Calculated properties

formula; symmetry; lab value; theory; remark; result
Bi2V4O13; Cmc21; -; HSE06; -; "calculated direct gap Eg^dir 2.49 eV; calculated band gap including spin-orbit coupling 2.35 eV"
FrLaF4; Pnma; -; HSE06; -; calculated direct gap Eg^dir 8.34 eV
YCo3O6; C2/m; -; HSE06; -; calculated direct gap Eg^dir 4.26 eV
Ba3As14; R-3m; -; r2SCAN; -; "calculated direct gap Eg^dir 1.66 eV; calculated band gap including spin-orbit coupling 1.60 eV"
Cs3Rb(SO4)Te; Pmc2_1; -; HSE06; -; "calculated direct gap Eg^dir 3.20 eV; ρ 3.97 g cm⁻³; E_hull (compound itself excluded from the hull) 8 meV atom⁻¹"
BaMg2N2; P-3m1; -; r2SCAN+rVV10; -; calculated direct gap Eg^dir 1.61 eV
Li2ZnSnS4; I-4; Li2ZnSnS4 (Pc): band gap 2.87 eV (powder, diffuse reflectance); HSE06; -; calculated direct gap Eg^dir 3.34 eV
K7AsS2; Ibam; -; HSE06+D3; -; "calculated direct gap Eg^dir 1.43 eV; calculated band gap including spin-orbit coupling 1.40 eV; ρ 2.21 g cm⁻³; E_hull (compound itself excluded from the hull) 22 meV atom⁻¹"
Sc2Hf3N6; C2/m; -; HSE06; -; "calculated direct gap Eg^dir 2.24 eV; calculated band gap including spin-orbit coupling 1.38 eV"
tungstia (WO3); R3c; WO3 (P21/c): smallest direct gap 3.5 eV (direct optical gap, photoelectrochemical); r2SCAN+U; -; calculated direct gap Eg^dir 2.71 eV
CeHf3O8; P1; -; HSE06; -; calculated direct gap Eg^dir 3.73 eV
SrSO4; I41/a; -; HSE06; -; calculated direct gap Eg^dir 8.17 eV
Li3As4O12; P-1; -; HSE06; -; "calculated direct gap Eg^dir 4.54 eV; calculated band gap including spin-orbit coupling 4.50 eV"
KNbTe2; Cm; -; HSE06; -; "calculated direct gap Eg^dir 1.13 eV; calculated band gap including spin-orbit coupling 0.97 eV"
CaW6O12; R-3; -; HSE06; -; calculated direct gap Eg^dir 2.22 eV
Cs3Li2MgPSeS; P21/m; -; HSE06; -; "calculated direct gap Eg^dir 2.49 eV; calculated band gap including spin-orbit coupling 2.45 eV"
BeGeN2; Pbam; BeGeN2 (Pmc21): band gap 4.9 eV (powder, diffuse reflectance); HSE06; -; calculated direct gap Eg^dir 4.83 eV
AsP3S6; P-1; -; HSE06+D3; -; "calculated direct gap Eg^dir 2.99 eV; calculated band gap including spin-orbit coupling 2.93 eV; ρ 2.81 g cm⁻³; E_hull (compound itself excluded from the hull) 28 meV atom⁻¹"
beryllium silicon nitride (BeSiN2); P-4m2; -; HSE06; -; calculated direct gap Eg^dir 4.92 eV
beta-GaS; P63/mmc; smallest direct gap 2.92 eV (modulated reflectance at room temperature), band gap 2.5 eV; HSE06; -; "calculated direct gap Eg^dir 2.71 eV; calculated band gap including spin-orbit coupling 2.40 eV"
pyrite-type zinc diselenide; -; -; HSE06; -; calculated direct gap Eg^dir 1.93 eV
SrMo2(PO4)3; P-1; -; r2SCAN+U; -; calculated direct gap Eg^dir 1.43 eV
B3 zinc monoxide; -; "band gap 3.27 eV (zinc blende); ZnO (zincite, P63mc): density 5.6 g/cm³ (synthetic)"; HSE06; -; "calculated direct gap Eg^dir 2.38 eV; ρ 5.66 g cm⁻³; E_hull (compound itself excluded from the hull) 11 meV atom⁻¹"
LiGdAg3Ir3(SO4)8; C2; -; HSE06; -; calculated direct gap Eg^dir 3.58 eV
calcite-type indium(III) borate; -; -; r2SCAN; -; calculated direct gap Eg^dir 4.04 eV
Pr2Si2S7; P21/c; -; HSE06; 4f levels left out; "calculated direct gap Eg^dir 3.33 eV; calculated band gap including spin-orbit coupling 3.32 eV"
SrZnSn2O6; P4_2/nmc; -; HSE06; -; calculated direct gap Eg^dir 3.17 eV
BaLaCuO2(BO3); P4bm; -; HSE06; -; calculated direct gap Eg^dir 3.54 eV
Ba4Ga2O7; P2_1/c; -; HSE06; -; calculated direct gap Eg^dir 5.07 eV
Al3SbP2; Cmc2_1; -; HSE06; -; "calculated direct gap Eg^dir 2.56 eV; calculated band gap including spin-orbit coupling 2.08 eV"
HoZnPO; P4/nmm; -; HSE06; 4f levels left out; calculated direct gap Eg^dir 1.99 eV
Sr4SmAsS4; I4/m; -; HSE06; 4f levels left out; "calculated direct gap Eg^dir 1.75 eV; calculated band gap including spin-orbit coupling 1.70 eV"